MoPt2Ni2 (C2/m) | SevenNet-0 (machine-learned potential) (remark: doubtful: it relaxed to a cell whose proportions differ from the given one's by over 8%) | volume 13.6 Å³/atom
LaCu2InO4 (P-3m1), biaxially strained by -3% in the (0001) plane | OFR2 | volume 15.3 Å³/atom
ordered AgAlSeTe0.5S0.5 (P1), pressurized to 6 GPa | r2SCAN | volume 22.7 Å³/atom
AgCdAlSe3 (Cm) | PBEsol | volume 25.4 Å³/atom
Cs2Y2CaMgSe6 (Amm2) | r2SCAN | volume 33.4 Å³/atom
ordered CeMnSi0.25Ge0.75 (I4mm) | SG4 | volume 18.4 Å³/atom
Mg2ScPd3 (P4/mmm), +3% uniaxial strain along [110] | PBEsol | volume 16.4 Å³/atom
V3Cu2 (I4/mmm), pressurized to 3 GPa | PET-MAD-S 1.6 (machine-learned potential) | volume 12.3 Å³/atom
AuIn (P4/nmm) | PET-OMAD-S (machine-learned potential) | volume 20.5 Å³/atom
PdAuNiSn2 (P3m1) | LDA | volume 17.7 Å³/atom
RuIr2Cu (P4/mmm) | PET-OMat-S (machine-learned potential) | volume 13.7 Å³/atom
TiMo2TaSi4 (Pmm2), -1.5% uniaxial strain parallel to [010] | HSE06 | volume 14.6 Å³/atom
MnP-type PtGe, biaxially strained by +0.75% in the (100) plane | vdW-DF2 | volume 19.3 Å³/atom; vs experiment: unstrained PtGe (Pnma): volume 16.14 Å³/atom (diffraction)
Ti3InN (Pm-3m), biaxially strained by +1% in the (001) plane | LDA | volume 14.0 Å³/atom
Mg2SiGeAs4 (I-4) | B1WC | volume 23.6 Å³/atom
hexagonal BaBr2, -3% uniaxial strain parallel to [1-100] | PBEsol | volume 32.3 Å³/atom; vs experiment: unstrained BaBr2 (Pnma): volume 33.90 Å³/atom (diffraction)